| compound | space group | theory | result | experimental value |
|---|---|---|---|---|
| CsF4 | P2_1/c, no. 14 | DFT (r2SCAN) | mean Cs Bader volume 36.0 Å^3; mean F Bader volume 15.2 Å^3 | - |
| CaCuAgIn | F-43m | DFT (r2SCAN) | N(E_F) 0.41 per eV per atom | - |
| C6H9ClCuN2O4 | P-1, no. 2 | r2SCAN+rVV10 | atomic volume 9.3 Å³/atom | volume 10.00 Å³/atom (296 K, diffraction) |
| C26H28Cl2CuN4O8 | P-1, no. 2 | r2SCAN+rVV10 | average Bader charge of N -1.33 e; average Bader charge of H 0.14 e; average Bader charge of Cu 1.09 e; average Bader charge of C 0.45 e; average Bader charge of O -1.25 e; average Bader charge of Cl -0.66 e | - |